A15 trimolybdenum silicide by PET-OMat-S (machine-learned potential) -> V/N 15 Å³ per atom [experimental value: volume 14.58 Å³/atom (diffraction)]
tetragonal ordered In0.125Ga0.25Al0.625N (P-42m) by DFT (LDA) -> electron effective mass m* 0.25 m_0
WCoGe (P-62m) by PET-OMat-S (machine-learned potential) -> formation energy from the elements 0.1 eV/atom
hexagonal ordered Hg0.5Cd0.5S (P6_3mc), [0001], [11-20] shear strain component = +2.25% by PBE+D3 -> calculated lowest direct bandgap 0.224 eV
rhombohedral BiNbLi2O6 (R3) by PW91 -> electron effective mass m* 0.65 m_0
hexagonal Co6ZrGe3Si3 (P-6m2) by DFT (LDA) -> V/N 12 Å³ per atom
tetragonal NiFeMn2 (P4/mmm) by DFT-PBE -> density of states within about 0.2 eV of the Fermi energy 0.910 states/eV per atom, spin polarization near EF 36.89 %, maximum site-projected spin moment 3.505 μ_B
rhombohedral MoTi (R-3m) by LAK (remark: doubtful: it includes the strain energy of another functional's geometry) -> formation energy from the elements 0.2 eV/atom
α-potassium hydrogen difluoride by HSE06+D3(BJ) -> calculated lowest direct bandgap 9.377 eV
tetragonal In2BAlN4 (I-4) by DFT-PBEsol -> electron effective mass m* 0.21 m_0
tetragonal ZnSn2CuO4 (P4mm) by PBE+D3(BJ) -> lattice parameter along the a axis 3.846 Å, cell length c 7.825 Å, volumetric mass density 6.174 g/cm³, average nearest-neighbor distance 2.054 Å
rock-salt hafnium monocarbide, under biaxial strain of +1% in the (110) plane, other dimensions fixed by DFT-PBEsol -> density of states within about 0.2 eV of the Fermi energy 0.144 states/eV per atom, mean in-plane stress σ∥ (positive = tensile) 5.999 GPa
trigonal Ga2InAs3 (P3m1) by PBE0 -> calculated VBM–CBM gap 1.0 eV
tetragonal ZnGeHf2P4 (I-4) by PET-MAD-S 1.6 (machine-learned potential) -> formation energy from the elements -0.4 eV/atom
tetragonal NbTiO4 (I-4m2), ε_[110] = +1.6%, uniaxial by WC -> magnetic moment per atom 0.1 μ_B/atom
AgSbBr4 (P3m1) by r²SCAN+rVV10 (remark: doubtful: it includes the strain energy of another functional's geometry) -> formation energy from the elements -0.6 eV/atom
hcp hafnium (P6_3/mmc) by DFT-r2SCAN -> density of states within about 0.2 eV of the Fermi energy 0.672 states/eV per atom, avg. Fermi velocity vF 4.256 10⁵ m/s
In2GaAlO6 (P-6m2) by DFT-PBE -> reciprocal of the direction-averaged inverse hole effective mass 1.786 m_0
orthorhombic Nb4CN3 (Cmmm), [001], [010] shear strain component = +3.38% by r²SCAN+rVV10 -> density of states within about 0.2 eV of the Fermi energy 0.380 states/eV per atom
monoclinic Zn3GeO4 (Cm), at 4 GPa by PET-OMat-S (machine-learned potential) -> V/N 13 Å³ per atom
orthorhombic InB4Ge (Pmmm) by DFT-PBE -> density of states within about 0.2 eV of the Fermi energy 0.295 states/eV per atom
rhombohedral AlGa5N6 (R3) by DFT (LDA) -> reciprocal of the direction-averaged inverse hole effective mass 0.480 m_0
tetragonal Ga2AsBi (P-4m2), at the lattice parameters of Ga2AsSb by DFT-PBEsol (remark: doubtful) -> elastic stiffness constant C44 29.98 GPa, isotropic Poisson ratio (VRH) 0.337, polycrystalline longitudinal sound velocity 3.782 km/s, transverse elastic wave velocity in the polycrystal 1.877 km/s, elastic Debye temperature θD 212.9 K
MgCd4O5 (I-4) by rSCAN -> calculated VBM–CBM gap 0.7 eV